Computed values

Ag8CuNi (Cmmm) | r²SCAN | average volume per atom 16 A^3/atom
Ca₄La₄IrRu (I4/mmm, no. 139), +1% biaxial strain in the (001) plane | r2SCAN+SOC | calculated Eg 0.0 eV
hexagonal gadolinium oxysulfide | r²SCAN | average volume per atom 17 A^3/atom; vs measured: volume = 17.15 Å³/atom (293 K, diffraction)
Fe₃PtB₂ (Fmm2, no. 42) | SevenNet-l3i5 (machine-learned potential) | average volume per atom 10 A^3/atom
Cd₄SSe₂Te (C2/m, no. 12) | r²SCAN | ⟨dNN⟩ (Cd site, 6-fold coordination) 2.875 angstrom
LaMoO₄ (C2/c, no. 15) | MACE-MPA-0 (machine-learned potential) | Hill shear modulus 39.23 GPa | VRH Young's modulus 105.7 GPa | Hill-averaged Poisson ratio 0.347 | polycrystalline longitudinal elastic wave velocity vl 5.365 km/s | transverse acoustic velocity vT in polycrystalline form 2.595 km/s | θD^el 358.6 K
Ba₂NiZn (R3m, no. 160) | r²SCAN | density of states within about 0.2 eV of the Fermi energy 0.840 states/eV per atom | average vF 2.960 10⁵ m/s
AlGa3S2Se4 (Cm) | LAK (remark: doubtful: it includes the strain energy of another functional's geometry) | formation energy from the elements -0.8 eV/atom